First-principles data

| formula | space group | system | functional | remark | result | expt. |
|---|---|---|---|---|---|---|
| HfCuSiP | P4/nmm | - | GGA-PBEsol | - | softest optical mode frequency at q = 0 (negative if unstable) 94.10 cm⁻¹; ρab (phonon-limited, 300 K) 11.25 μΩ-cm; phonon-induced electrical resistivity in the c direction at 300 K 35.98 μΩ-cm; dimensionless electron–phonon coupling λel-ph 0.155; 300 K electron mean free path 21.38 nm | - |
| CsRbCa₂P₂ | P4mm, No. 99 | - | r²SCAN | - | formation energy -1.0 eV per atom | - |
| LiGaSi₂O₆ | C222, No. 21 | - | GGA-PBEsol | - | reciprocal of the direction-averaged inverse hole effective mass 2.514 m₀ | - |
| LaZrSbO₆ | P312, No. 149 | - | r²SCAN | - | static dielectric constant κ 18 | - |
| SiGe3C4 | P-43m | - | GGA-PBEsol | doubtful: two programs disagree under PBEsol | average κL at 300 K (isotopically pure) 286.0 W m⁻¹ K⁻¹ | - |
| Rb₂TeS₂ | Cmc2₁, No. 36 | +3% equibiaxial strain in (001), other strain components zero | GGA-PBEsol | doubtful | static dielectric constant κ 11 | - |
| KCdSb | P6₃/mmc, No. 194 | - | PET-OMAD-S+D3(BJ) (machine-learned potential) | - | second-order elastic constant C44 13.51 GPa; isotropic Poisson ratio (VRH) 0.225; aggregate compressional wave velocity VP 3.045 km s⁻¹; polycrystalline shear wave velocity 1.815 km s⁻¹; Debye temperature from elastic constants 189.8 K | KCdSb (tetragonal, P4/nmm): longitudinal speed of sound = 2.688 km/s (ceramic, 300 K, ultrasonic echometer), transverse speed of sound = 1.565 km/s (ceramic, 300 K, ultrasonic echometer) |
| La₂BiO₂ | I4/mmm, No. 139 | shear strain of +2.25% between the [001] and [100] directions | HSE | - | density of states within about 0.2 eV of the Fermi energy 0.126 states/eV per atom; elastic strain energy 0.828 meV atom⁻¹; shear stress σs 0.501 GPa | - |
| Sr₂Cu₂In | Immm, No. 71 | - | GGA-PBEsol | - | mean atomic volume 25 Å3/atom | - |
| Ca₆GeO₈ | Fm3̄m, No. 225 | - | PET-OMat-S+D3(BJ) (machine-learned potential) | - | incompressibility 109 GPa | - |
| ZrTi₂Pt₃Si₃ | P3m1, No. 156 | - | PET-OMat-S (machine-learned potential) | - | second-order elastic constant C44 62.90 GPa; isotropic Poisson ratio (VRH) 0.309; aggregate compressional wave velocity VP 5.293 km s⁻¹; polycrystalline shear wave velocity 2.781 km s⁻¹; Debye temperature from elastic constants 354.8 K | - |
| ordered AlP₀.₈Sb₀.₂ | Cm, No. 8 | - | HSE | - | mean Al-site bond distance (CN = 4) 2.432 Å | - |
| WMoSi₂C₄ | P3m1, No. 156 | - | WC | - | density of states within about 0.2 eV of the Fermi energy 0.401 states/eV per atom | - |
| TiPtAl₂ | P4/mmm, No. 123 | - | PET-OMat-S (machine-learned potential) | - | formation energy -0.7 eV per atom | - |
| BaMnRhP₂ | I4̄m2, No. 119 | - | r²SCAN | - | softest optical mode frequency at q = 0 (negative if unstable) 84.67 cm⁻¹ | - |
| ordered PbS₀.₄Se₀.₆ | Immm, No. 71 | - | HSE | - | theoretical energy band gap 0.8 eV | - |
| InGeS | P4/nmm, No. 129 | keeping the YGeS lattice | HSE | - | density of states within about 0.2 eV of the Fermi energy 0.276 states/eV per atom | - |
| HfSc₃In₄ | I4/mmm, No. 139 | - | optB88-vdW | - | density of states within about 0.2 eV of the Fermi energy 0.995 states/eV per atom | - |
| Li₂Ca₂SbBi | P6̄m2, No. 187 | - | GGA-PBEsol | - | incompressibility 37 GPa | - |
| Cd₄MgBeSe₅Te | Cm, No. 8 | - | HSE | - | theoretical energy band gap 1.8 eV | - |
| NbVO5 | Pmn21 | - | GGA-PBEsol | - | conduction-band effective mass 1.38 m₀ | - |
| MgTi₅ | P6̄m2, No. 187 | - | r²SCAN | - | mean atomic volume 18 Å3/atom | - |
| PbTiF₆ | Fm3̄m, No. 225 | uniaxial strain ∥ [001]: +1.5% | r²SCAN | - | softest optical mode frequency at q = 0 (negative if unstable) -27.21 cm⁻¹; average high-frequency dielectric constant 2.367; zero-frequency electronic refractive index (directional average) 1.538; refractive index difference ne − no -0.002 | - |
| HfSH₂ | Pmn2₁, No. 31 | keeping the HfSeH₂ lattice | r²SCAN | - | theoretical energy band gap 0.5 eV | - |
| Pt₂CuLi | Fm3̄m, No. 225 | keeping the Pt₂CuZn lattice | HSE | - | density of states within about 0.2 eV of the Fermi energy 0.401 states/eV per atom; avg. Fermi velocity vF 5.988 10⁵ m/s | - |
| Cd2AgZn | P4mm | - | PET-MAD-S 1.6 (machine-learned potential) | doubtful: it relaxed to a cell whose proportions differ from the given one's by over 8% | mean atomic volume 18 Å3/atom | - |
| SrPdCd₄ | P6̄m2, No. 187 | - | vdW-DF-cx | - | mean atomic volume 23 Å3/atom | - |
| Cd₃Pt₄In | I4/mmm, No. 139 | - | r2SCAN+SOC | - | density of states within about 0.2 eV of the Fermi energy 0.252 states/eV per atom | - |
| NbO | Pm3̄m, No. 221 | biaxial ε∥ = +1%, (110) plane | r²SCAN | without LO-TO splitting | top zone-centre optical mode 485 cm⁻¹ | - |
| Pb4S7O | P1 | - | GGA-PBEsol | - | mean atomic volume 24 Å3/atom | - |
| Ge₂In₂Te₅ | P3̄m1, No. 164 | - | rVV10 | - | formation energy -0.2 eV per atom | - |
| Sn₂GeS₃Se₃ | P3m1, No. 156 | - | rVV10 | - | mean atomic volume 24 Å3/atom | - |